First-principles data

With GGA-PBEsol, we obtain for L12 TiPd3 [Pm-3m] (+2% biaxial strain in the (001) plane) (remark: without LO-TO splitting) a highest optical phonon frequency at Γ of 217 cm⁻¹.
With HISS, we obtain for BaCuPF [P4/nmm] (on the lattice of BaMnPF) (remark: without LO-TO splitting) a highest optical phonon frequency at Γ of 252 cm⁻¹.
Calculations on CuCdAs [P63mc] (on the lattice of CuZnAs) with r²SCAN (remark: without LO-TO splitting) yield a highest optical phonon frequency at Γ of 254 cm⁻¹.
Calculations on CSi [I2_12_12_1, orthorhombic] (at 5 GPa) with r²SCAN (remark: without LO-TO splitting) yield a highest optical phonon frequency at Γ of 862 cm⁻¹. As measured, CSi (3-layer polytype, F-43m) at ambient pressure has a highest zone-centre phonon of 795 cm⁻¹ (Raman).
Calculations on HfScSi [Ima2, orthorhombic] with PET-OMat-S (machine-learned potential) (remark: without LO-TO splitting) yield a highest optical phonon frequency at Γ of 307 cm⁻¹.
Calculations on F2NaS2 [C2/m, monoclinic] with DFT-LDA (remark: without LO-TO splitting) yield a highest optical phonon frequency at Γ of 749 cm⁻¹.
With GGA-PBEsol, we obtain for Mg3CdO4 [P4/nmm] (remark: without LO-TO splitting) a highest optical phonon frequency at Γ of 671 cm⁻¹.
Calculations on Al2Ca3Se6 [R3, rhombohedral] with GGA-PBEsol (remark: without LO-TO splitting) yield a highest optical phonon frequency at Γ of 405 cm⁻¹.
With GGA-PBEsol, we obtain for OsGaTl [I4mm] (remark: without LO-TO splitting) a highest optical phonon frequency at Γ of 210 cm⁻¹.
With SevenNet-l3i5 (machine-learned potential), we obtain for Al2MoPt [P4/mmm, tetragonal] (remark: without LO-TO splitting) a highest optical phonon frequency at Γ of 288 cm⁻¹.
Calculations on LuAuSi [P63/mmc] with MACE-MPA-0 (machine-learned potential) (remark: without LO-TO splitting) yield a highest optical phonon frequency at Γ of 290 cm⁻¹.
With r²SCAN, we obtain for LuAgSSe [R-3m] (-1.5% biaxial strain in the (11-20) plane) (remark: without LO-TO splitting) a highest optical phonon frequency at Γ of 303 cm⁻¹.
Calculations on HfWS2Te2 [P-6m2] with DFT-LDA (remark: without LO-TO splitting) yield a highest optical phonon frequency at Γ of 369 cm⁻¹.
With r²SCAN, we obtain for Co2NiAl [P4/mmm] (at 12 GPa) (remark: without LO-TO splitting) a highest optical phonon frequency at Γ of 391 cm⁻¹.
Calculations on NbO4Tl [Pnc2, orthorhombic] with r2SCAN+D3(BJ)-ATM (remark: without LO-TO splitting) yield a highest optical phonon frequency at Γ of 826 cm⁻¹.
With r²SCAN, we obtain for Pd5Sn [C2, monoclinic] (remark: without LO-TO splitting) a highest optical phonon frequency at Γ of 202 cm⁻¹.
With GGA-PBEsol, we obtain for LaRuC2 [Amm2] (remark: without LO-TO splitting) a highest optical phonon frequency at Γ of 1261 cm⁻¹.
With PET-MAD-S 1.6 (machine-learned potential), we obtain for IrMo [P-6m2, hexagonal] (remark: without LO-TO splitting) a highest optical phonon frequency at Γ of 201 cm⁻¹.
With r²SCAN, we obtain for ScGa2Al2N5 [R3m] (+0.5% biaxial strain in the (0001) plane) (remark: without LO-TO splitting) a highest optical phonon frequency at Γ of 802 cm⁻¹.
With r²SCAN, we obtain for Au5Mn [P-62m, hexagonal] (remark: without LO-TO splitting) a highest optical phonon frequency at Γ of 160 cm⁻¹.
Calculations on Br6KSn2Tl [R3, rhombohedral] with GGA-PBEsol (remark: without LO-TO splitting) yield a highest optical phonon frequency at Γ of 149 cm⁻¹.
Calculations on Ag2BrCl3CsRb [Cm, monoclinic] with HSE (remark: without LO-TO splitting) yield a highest optical phonon frequency at Γ of 198 cm⁻¹.
Calculations on AgBaCa2 [P4/mmm, tetragonal] with HSE (remark: without LO-TO splitting) yield a highest optical phonon frequency at Γ of 149 cm⁻¹.
Calculations on CuLuS3Sn [P2_1/m, monoclinic] with GGA-PBEsol (remark: without LO-TO splitting) yield a highest optical phonon frequency at Γ of 305 cm⁻¹.
With r2SCAN+D3(BJ), we obtain for rhombohedral In2S4Zn [R3m, rhombohedral] (+1% biaxial strain in the (0001) plane) (remark: without LO-TO splitting) a highest optical phonon frequency at Γ of 370 cm⁻¹.
Calculations on InLaPdPt [R3m, rhombohedral] with GGA-PBEsol (remark: without LO-TO splitting) yield a highest optical phonon frequency at Γ of 178 cm⁻¹.
With GGA-PBEsol, we obtain for ordered Ga0.25Al0.75N [Cm, monoclinic] (remark: without LO-TO splitting) a highest optical phonon frequency at Γ of 711 cm⁻¹.
Calculations on AsS2 [C2/m, monoclinic] with HSE06+D3(BJ) (remark: without LO-TO splitting) yield a highest optical phonon frequency at Γ of 509 cm⁻¹.
Calculations on ordered Cu2Te0.5Se2.5 [I4/m, tetragonal] with SevenNet-l3i5 (machine-learned potential) (remark: without LO-TO splitting) yield a highest optical phonon frequency at Γ of 145 cm⁻¹.
With DFT-LDA, we obtain for O2W [R3m, rhombohedral] (remark: without LO-TO splitting) a highest optical phonon frequency at Γ of 736 cm⁻¹.
With GAM, we obtain for AsLiSr [P4/nmm, tetragonal] (remark: without LO-TO splitting) a highest optical phonon frequency at Γ of 379 cm⁻¹.
Calculations on AuC4N4Na3 [R3c, rhombohedral] with GGA-PBEsol (remark: without LO-TO splitting) yield a highest optical phonon frequency at Γ of 2106 cm⁻¹.